Simulation summary

r2SCAN+SOC predicts that the (110) surface of Zr2AuAg in P4mm (7.4 Å film) has a workfunction of 4.14 eV.
r2SCAN gives an indium substitutional on cadmium in orthorhombic Ca₂CdBi₂ in Cmc2₁ (1 in 6) a unit-cell edge length a of 4.773 Å, a length of lattice vector b of 17.83 Å, a lattice constant c of 7.434 Å, an average of the 4 shortest interatomic distances from the doping site of 3.009 Å and a relative change in volume per atom of 0.372 %.
r2SCAN predicts that the (010) face of monoclinic Cs₂PbSbH in P2₁/m (11.6 Å film) has an E_vac − E_VBM of 2.64 eV.
HSE06 predicts that Ba2Y2Te3SeH2 in Fmmm has a mixing energy relative to BaYSe₂H and BaYTe₂H in the P4/mmm structure of 10.73 meV per atom.
HSE06 gives tetragonal FePt₅Zn₄ in P4/mmm an electronic density of states near the Fermi level (within about 0.2 eV) of 0.238 states/eV per atom, a spin polarisation in the vicinity of the Fermi level of -20.86 % and a largest local spin magnetic moment μ_spin of 3.579 μ_B.
LDA gives ScFe6Ge6 in P6/mmm (remark: not the ground state) an electronic density of states near the Fermi level (within about 0.4 eV) of 0.756 states/eV per atom, a spin polarisation in the vicinity of the Fermi level of -25.17 % and a largest local spin magnetic moment μ_spin of 2.121 μ_B. Experiment gives it an ordered moment of 1.52 μB (for Fe, 2 K, powder neutron diffraction).
r2SCAN gives a neutral indium vacancy defect in tetragonal Nb₅In in P4/mmm (24-atom cell) a mean radial displacement of the defect's first coordination shell (positive outward) of -0.048 Å and a maximum displacement of a host atom from its unrelaxed position of 0.105 Å.
r2SCAN+SOC predicts that an oxygen substitutional on arsenic (site 7 of 8) in monoclinic InAl₃B₄As₈ in Cm (1 in 24) has an electronic density of states near the Fermi level (within about 0.4 eV) of 0.088 states/eV per atom.
r2SCAN+rVV10 gives a neutral interstitial hydrogen atom in monoclinic ScGa₃Al₃N₇ in Cm (42-atom cell, from the pure elements) (remark: doubtful: it includes the strain energy of another functional's geometry) a ΔE_f of 2.43 eV.
PBEsol predicts that Pt substituting for Co (site 1 of 3) in La2Co5B4 in Fmmm (1 in 15) has an electronic density of states near the Fermi level (within about 0.4 eV) of 0.509 states/eV per atom.
r2SCAN gives an antimony substitutional on niobium in L10 NbIr (1 in 16) a unit-cell edge length a of 2.868 Å, a lattice constant c of 3.869 Å, an average of the 12 shortest interatomic distances from the doping site of 2.863 Å and a relative change in volume per atom of 0.486 %.
optPBE-vdW gives a neutral interstitial nitrogen atom in hexagonal copper germanide in P6₃/mmc (24-atom cell, Cu-rich) a ΔE_f of 2.10 eV.
r2SCAN+D3(BJ)-ATM gives a chlorine substitutional on bromine in triclinic PdSe₆Br₂ in P-1 (1 in 6) (remark: doubtful: it includes the strain energy of another functional's geometry) a substitutional energy of -0.13 eV.
r2SCAN+rVV10 gives a nitrogen substitutional on selenium (site 1 of 2) in 4Hb-tantalum diselenide in P6₃/mmc (1 in 24) a unit-cell edge length a of 3.462 Å, a lattice constant c of 25.25 Å, an average of the 3 shortest interatomic distances from the doping site of 2.011 Å and a relative change in volume per atom of -0.568 %.
PBEsol predicts that a zinc substitutional on thallium in cubic DyTl₃ in Pm-3m (1 in 24) (remark: doubtful) has a substitutional energy of 0.41 eV.
r2SCAN gives an aluminum substitutional on ruthenium in L12 NbRu₃ (1 in 24) an electronic density of states near the Fermi level (within about 0.4 eV) of 1.002 states/eV per atom.
LDA predicts that the (11-20) face of hexagonal UHg₂ in P6/mmm (12.7 Å film) has a workfunction of 4.32 eV.
r2SCAN+rVV10 predicts that the (11-20) surface of SrPtTeO6 in P312 (10.5 Å film) has an electron affinity (EA) of 5.07 eV.
SevenNet-0 (machine-learned potential) predicts that tetragonal BaSr₂LaIn₄ in I4/mmm has a modulus of rigidity (Hill average) of 8.93 GPa, an E_VRH of 24.32 GPa, a maximum zone-centre phonon frequency ω_max of the modelled cell of 95.39 1/cm, a mixing energy relative to Sr₃LaIn₄ and Ba₃LaIn₄ in the P4/mmm structure of 3.720 meV per atom, a Voigt-Reuss-Hill Poisson ratio ν_VRH of 0.361 and a polycrystalline longitudinal sound velocity of 2.729 km/s.
PET-OMAD-S (machine-learned potential) predicts that Ba4Pt4Ga6SnPb in P1 has a ΔE_f of -0.69 eV/atom.
PET-MAD-S 1.6 (machine-learned potential) gives tetragonal SrScPt₂Zn in I-4m2 a lowest optical phonon frequency at Γ (imaginary shown as negative) of 84.42 1/cm.
vdW-DF-cx gives tetragonal Pt₂CuAl₂ in P4/mbm an electronic density of states near the Fermi level (within about 0.4 eV) of 0.250 states/eV per atom.
PBEsol gives Ir substituting for Ta in M-YTaO4 in C2/c (1 in 4) a calculated energy of the lowest unoccupied state relative to the highest occupied state of 0.000 eV.
r2SCAN gives the (111) face of cubic Y₆Al₂C in Fm-3m (22.1 Å film) an electronic density of states near the Fermi level (within about 0.2 eV) of 0.651 states/eV per atom.
MVS predicts that alpha-nickel molybdate in C2/m has a largest local spin magnetic moment μ_spin of 1.658 μ_B. In the lab, NiMoO4 (C2/m) shows an ordered moment of 1.62 μB (for Ni, 1.5 K, neutron powder diffraction).
HISS gives Ho2CN2O2 in P-3m1 a total magnetic moment per atom of 1.14 μB/atom.
r2SCAN predicts that AlGaTeSe4 in I-4 has an atomic volume of 26.8 Å³ per atom.
PBEsol gives tetragonal Cu₂STe in I-42d an electronic density of states near the Fermi level (within about 0.2 eV) of 0.665 states/eV per atom.
PBEsol gives Co2Ni3Cu in P-3m1 a bulk modulus K of 223 GPa.
HSE06 gives a magnesium substitutional on cobalt in trigonal Co₂AlSi₂ in P-3m1 (1 in 12) an electronic density of states near the Fermi level (within about 0.4 eV) of 0.178 states/eV per atom.
r2SCAN+D4 predicts that a neutral tellurium vacancy defect (site 5 of 5) in triclinic Cd₄Hg₃Se₂Te₅ in P1 (28-atom cell, from the pure elements) has a ΔE_f of 1.53 eV.
r2SCAN+D3(BJ) gives a selenium substitutional on tellurium (site 1 of 3) in trigonal Hf₂TiTe₆ in P-3m1 (1 in 24) a substitutional energy of -0.82 eV.